DFT results

- Si2N2O, (110)-oriented slab, thickness of about 14 Å, with substitution of the outermost N by P: HSE06@PBE valence band maximum below the vacuum level 6.42 eV
- NaSbTe2 (R-3m), (11-20) surface plane, 6.5 Å slab: DFT-LDA valence band maximum below the vacuum level 4.60 eV
- InGa2Al2Sb5 (R3m), (11-20) surface plane, 8.8 Å slab: DFT (PBE) valence band maximum below the vacuum level 4.65 eV
- WSe2, Se_W⁰ in a sheet, 36-atom supercell: HSE03 valence band maximum below the vacuum level 4.98 eV
- AlN, nanosheet: PBE+D3 valence band maximum below the vacuum level 5.32 eV
- MoSeTe (R3m), nanosheet, 1L nanosheet: PBE+D3(BJ) (remark: doubtful) valence band maximum below the vacuum level 4.74 eV
- GeSb2Te4, nanosheet: r2SCAN meta-GGA (remark: doubtful) valence band maximum below the vacuum level 5.30 eV
- Hf3S4Se2, sheet: HSE06@PBE valence band maximum below the vacuum level 6.29 eV
- 2H-WTe2, nanosheet, 2 monolayers: vdW-DF2 valence band maximum below the vacuum level 4.97 eV
- SnSSe (P-3m1), nanosheet, 3 monolayers: PBE+D3(BJ) (remark: doubtful) valence band maximum below the vacuum level 6.31 eV
- ordered Ga0.5Al0.5N (P3m1), (11-20) surface plane, 9.4 Å slab: PBE0@PBE valence band maximum below the vacuum level 7.09 eV
- zincblende CdS (F-43m), (110) surface plane, 14.5 Å slab: PBE+D3 valence band maximum below the vacuum level 6.00 eV [expt.: CdS (phase not stated): ionisation energy = 6.7 eV (single crystal, (110) face, 1x1 surface)]
- ferroelectric LiNbO3 (R3c), (11-20) surface, 7.7 Å film: r2SCAN meta-GGA valence band maximum below the vacuum level 7.50 eV
- InGaNAs (R3m), (11-20) surface plane, 5.7 Å slab: DFT (PBE) valence band maximum below the vacuum level 4.98 eV
- wurtzite Si0.5Ge0.5, (11-20) surface plane, slab thickness 7.9 Å, H-passivated: DFT (PBEsol) valence band maximum below the vacuum level 4.77 eV
- Cd2ZnTe3 (Imm2), (010) surface plane, 13.5 Å slab: optB88-vdW valence band maximum below the vacuum level 5.24 eV
- W2MoS5Se, S_W⁰ (next to 5 S and 1 Se) in a sheet, 27-atom supercell: revPBE (remark: doubtful) valence band maximum below the vacuum level 5.10 eV
- wurtzite InN (P63mc), (11-20) surface plane, 9.0 Å slab: optB86b-vdW valence band maximum below the vacuum level 5.54 eV
- MgPbSSe (R3m), (11-20) surface plane, 4.0 Å slab: DFT-LDA valence band maximum below the vacuum level 5.53 eV
- alpha-GaN, (10-10) surface plane, 11.0 Å slab: DFT (PBEsol) valence band maximum below the vacuum level 5.73 eV [expt.: GaN (P63mc): ionisation energy = 7.5 eV (p-type; sum of electron affinity and band gap)]
- GaAlO3 (R-3), (11-20) surface plane, 4.9 Å slab: DFT (PBE) valence band maximum below the vacuum level 6.74 eV
- zincblende GaAs, (110) surface plane, 10.2 Å slab: MS2 valence band maximum below the vacuum level 5.13 eV [expt.: ionisation energy = 5.56 eV ((110) face)]
- rocksalt BaTe, (110) surface plane, 19.7 Å slab: DFT (PBEsol) valence band maximum below the vacuum level 3.97 eV [expt.: BaTe (cubic, Fm-3m): ionisation energy = 4.8 eV (298 K, photoelectric threshold)]
- wurtzite ZnSe, (10-10) surface plane, 3.5 Å slab: HSE06@PBE valence band maximum below the vacuum level 6.39 eV [expt.: ZnSe (F-43m): ionisation energy = 6.76 eV]